{"compound": "ordered Mg0.375Zn0.625Te", "space_group": "Pmm2, #25", "system": "neutral point defect V_Te (site 5 of 5), 32-atom cell", "method": "HSE06@PBE", "theoretical widest band gap in the vicinity of the Fermi level [eV]": 1.881, "theoretical HOMO-LUMO energy gap ΔE_HL [eV]": 1.881}
{"compound": "AlSn7Te8", "space_group": "I4/mmm, #139", "system": "far pair", "method": "DFT (PBEsol)", "minimum Al–Al separation [Å]": 6.247}
{"compound": "AlTaO4", "space_group": "C2/m, #12", "system": "(100) slab, 5.8 Å film", "method": "r2SCAN meta-GGA", "E_vac − E_CBM [eV]": 3.13}
{"compound": "InGa2N3", "space_group": "P3m1", "system": "neutral Ga-on-In antisite (site 1 of 2), 36-atom cell", "method": "HSE06@PBE", "theoretical widest band gap in the vicinity of the Fermi level [eV]": 1.748, "theoretical HOMO-LUMO energy gap ΔE_HL [eV]": 1.748}
{"compound": "Ag3Zn", "space_group": "C2/m", "system": "(010) surface, 5.7 Å film", "method": "DFT-LDA", "WF [eV]": 4.72}
{"compound": "Ga2AlPAs2", "space_group": "Imm2", "method": "DFT (PBE)", "longitudinal sound velocity v_l (polycrystalline) [km/s]": 5.445, "speed of sound (shear waves, polycrystal) [km/s]": 3.193, "θ_D from the mean sound velocity [K]": 372.2}
{"compound": "K3NaIn4Te8", "space_group": "P422", "method": "DFT (PBEsol)", "conduction-band effective mass [m_0]": 0.23}
{"compound": "WSe2", "system": "2D sheet", "method": "HSE06+D3(BJ)-ATM", "E_vac − E_CBM [eV]": 3.27}
{"compound": "InGaAl3As5", "space_group": "R3m, #160", "method": "DFT (PBE)", "theoretical widest band gap in the vicinity of the Fermi level [eV]": 0.335, "theoretical HOMO-LUMO energy gap ΔE_HL [eV]": 0.335}
{"compound": "Pb3SeTe2", "space_group": "P-3m1, #164", "system": "(11-20) slab, 9.1 Å film", "method": "DFT (PBE)", "surface energy γ [J m⁻²]": 0.22}
{"compound": "KNaAl2Te4", "space_group": "I422, #97", "method": "PET-OMAD-S+D3(BJ) (machine-learned potential)", "E_f [eV per atom]": -0.69}
{"compound": "CuGaS2", "space_group": "Cm, #8", "system": "point defect Mg_Cu, under -1% of biaxial strain in the (10-10) plane, 25% Mg", "method": "DFT-LDA", "density of states within about 0.4 eV of the Fermi energy [states/eV per atom]": 0.189}
{"compound": "GeSiC", "space_group": "Imm2, #44", "system": "(010) slab, 5.1 Å film", "method": "PBE+D3(BJ)", "surface energy γ [J m⁻²]": 1.87}
{"compound": "HgZnSSe", "space_group": "P3m1", "system": "(11-20) surface, 4.0 Å film", "method": "SevenNet-l3i5 (machine-learned potential)", "surface energy γ [J m⁻²]": 0.12}
{"compound": "MgCdZn3O5", "space_group": "Cm, #8", "method": "DFT (PBEsol)", "remark": "doubtful", "directionally averaged hole effective mass (harmonic mean) [m_0]": 0.428}
{"compound": "CoPtGeSi", "space_group": "P21, #4", "system": "(100) slab, 14.3 Å film", "method": "DFT-LDA", "WF [eV]": 4.85}
{"compound": "ordered Hf0.5Zr0.5C", "space_group": "P4/mmm, #123", "system": "(110) slab, 7.0 Å film", "method": "DFT (PBE)", "density of states within about 0.2 eV of the Fermi energy [states/eV per atom]": 0.191}
{"compound": "ordered GeS0.5Se0.5", "space_group": "Pmc21, #26", "method": "HSE06@PBE", "theoretical minimum vertical band gap [eV]": 1.717, "experiment": "GeS0.5Se0.5 (alloy, Pnma): smallest direct gap 1.38 eV (polarised absorption and photoreflectance)"}
{"compound": "β-ZrNCl", "system": "2D sheet, 2 layers", "method": "r2SCAN+D3(BJ)", "conduction-band effective mass [m_0]": 0.54}
{"compound": "Sc3AlInN5", "space_group": "Imm2", "method": "DFT (PBEsol)", "average distance between Al and its 6 nearest neighbours [Å]": 2.148}
{"compound": "ZrSn2PtSe8", "space_group": "P2/m, #10", "method": "PBE+D3(BJ)", "VRH shear modulus G [GPa]": 16.37, "VRH-averaged elastic modulus E [GPa]": 42.36, "ν_H": 0.293}
{"compound": "TiS2", "space_group": "P-3m1, #164", "system": "2D sheet, 1 layer", "method": "PBE+D3(BJ)", "remark": "doubtful", "WF [eV]": 5.71}
{"compound": "AlSb", "space_group": "I-4m2, #119", "system": "neutral point defect V_Sb, under +1.6% of biaxial strain in the (001) plane, 54-atom cell", "method": "DFT (PBEsol)", "theoretical HOMO-LUMO energy gap ΔE_HL [eV]": 0.000}
{"compound": "ordered Ge0.5Si0.5O2", "space_group": "Pc, #7", "method": "rigid-ion Morse (force field)", "remark": "doubtful", "volume per atom [A^3/atom]": 18.2}